Computed values

r²SCAN gives tetragonal NbYSi (space group I4/mmm) a free-carrier plasma energy without interband screening of 3.57 eV, a lowest bare plasma energy over all polarisations of 2.19 eV, a position of the lowest plasmon resonance of 16.25 eV, a solar energy absorption of an opaque layer of 45 %, a luminous transmittance of a 10 nm thick film of 25 % and a width of the energy range where the principal components of Re ε differ in sign of 0.00 eV. r²SCAN predicts that SrCu2In (space group R-3m) has a formation energy from the elements of -0.21 eV per atom. r2SCAN+U predicts that cubic CeO (space group Fm-3m) has a largest magnetic moment from the spin density integrated over an atomic sphere of 0.93 Bohr magnetons. r²SCAN gives rhombohedral CaTi4As6O24 (space group R-3) an O 2p electron count per atom (filled states) of 4.9 and an occupied O 2p band center relative to the valence band maximum of -2.16 eV. r²SCAN gives SrRuAsF (space group P4/nmm) a Ru 4d electron count per atom (filled states) of 7.5, a ruthenium 4d band centre (filled states only, Fermi level at zero) of -2.29 eV, an As 4s electron count per atom (filled states) of 1.6, an arsenic 4s band centre (filled states only, Fermi level at zero) of -11.61 eV, an As 4p electron count per atom (filled states) of 3.7 and an arsenic 4p band centre (filled states only, Fermi level at zero) of -3.81 eV. r²SCAN predicts that rhombohedral Pt3MgCa2 (space group R-3m) has a theoretical band gap of 0.00 eV. GW (G0W0 from r2SCAN) gives CaFeOS (space group P63mc) a theoretical band gap of 1.43 eV. Measurements on it find a band gap of 1.43 eV (polar hexagonal layered, CaZnOS type, powder, diffuse reflectance UV-visible spectroscopy). r2SCAN+U gives tetragonal FeCa2SbO6 (space group I4/m) a volume per atom of 11.7 Å3/atom.